Calculated properties

With DFT (r2SCAN), we obtain for ZrHfCaBaO6 in I-4 (biaxially strained by -1% in the (100) plane) (remark: doubtful) a hole mass (harmonic mean over directions) of 1.366 m_e. Calculations on W3MoS6Se2 in P3m1 (+1.5% uniaxial strain along [11-20]) with GFN1-xTB (tight binding) yield a volume of 17.7 Å³ per atom. Calculations on β-Co with DFT-PBEsol yield a volume of 10.4 Å³ per atom. Experiment gives it a volume of 11.13 Å³/atom (291 K, diffraction). With PET-OMat-S (machine-learned potential), we obtain for the Ir-Co compound IrCo in Pm a lowest optical phonon at the zone centre (negative if imaginary) of 84.44 cm⁻¹.